DFT results

MoSSe (P-6m2), -0.75% biaxial strain in the (0001) plane by GFN1-xTB (tight binding) (remark: doubtful: it relaxed to a cell whose proportions differ from the given one's by over 8%) -> cell volume per atom 18.7 Å3/atom
sodium tantalum niobium oxide (Na2TaNbO6) (R-3) by PBE -> calculated direct band gap 2.276 eV
hafnium vanadium oxide (HfVO4) (P2_1), +2% equibiaxial strain in (010) by PBE -> net magnetization 0.17 Bohr magnetons per atom
ordered KCl0.8I0.2 (R-3m), under an applied pressure of 1 GPa by vdW-DF-cx -> calculated direct band gap 3.921 eV
ScRuAl2O6 (R3) by PBE -> net magnetization 0.10 Bohr magnetons per atom
rubidium chloride (RbCl3) (I4/mmm) by PBE -> near-Fermi-level density of states (DOS, window half-width ≈ 0.2 eV) 1.798 states/eV per atom, average Fermi velocity 1.959 10⁵ m/s
silica (SiO2) (C2/c) by PBEsol -> cell volume per atom 14.9 Å3/atom [lab value: SiO2 (P3221): volume = 13.03 Å³/atom (diffraction)]
CoNi3Si8 (Pmmm) by PBEsol -> cell volume per atom 12.8 Å3/atom